Computed values

r²SCAN run on Ba3Pd7Al2 (space group R-3m) finished: mean atomic volume = 20.7 Å3/atom
r²SCAN+rVV10 run on Li3CeU3Se8 (space group R-3m) finished: mean atomic volume = 25.7 Å3/atom
r²SCAN run on Rb₂KTiOF₅ (space group #107) finished: mean atomic volume = 17.5 Å3/atom
r²SCAN run on VW2Mn5B2 (space group P4/mbm) finished: mean atomic volume = 10.7 Å3/atom
r²SCAN run on LiGdPtSn (space group #216) finished: mean atomic volume = 19.2 Å3/atom
r²SCAN run on Mg₃ZrAu₄ (space group #123) finished: mean atomic volume = 18.1 Å3/atom
r²SCAN run on ScZr₂Al (space group #123) finished: mean atomic volume = 21.0 Å3/atom
r²SCAN+U+rVV10 run on NaWF₆ (space group #2) finished: mean atomic volume = 13.9 Å3/atom
r²SCAN run on Ag₃ZnIn₂ (space group #15) finished: mean atomic volume = 19.0 Å3/atom
r²SCAN+U run on K₂MnPO₃F₄ (space group #14) finished: mean atomic volume = 15.5 Å3/atom; vs experiment: volume 14.96 Å³/atom (293 K, diffraction)
r²SCAN run on CrBON (space group #26) finished: mean atomic volume = 8.3 Å3/atom
r²SCAN+rVV10 run on Fr₂EuInI₆ (space group #225) finished: mean atomic volume = 47.9 Å3/atom
r²SCAN run on Nb₂CoIrGe₂ (space group #6) finished: mean atomic volume = 16.6 Å3/atom
r²SCAN run on ScCu₈Zn₄ (space group #139) finished: mean atomic volume = 13.1 Å3/atom
r²SCAN+rVV10 run on CuMnFeTe₃ (space group #11) finished: mean atomic volume = 24.1 Å3/atom
r²SCAN run on GdSn₂ (space group #63) finished: mean atomic volume = 26.8 Å3/atom